Computed values

[r2SCAN+rVV10] α-B2O3 [P3121]: volume = 8.9 Å3/atom [lab value: volume = 9.05 Å³/atom (diffraction)]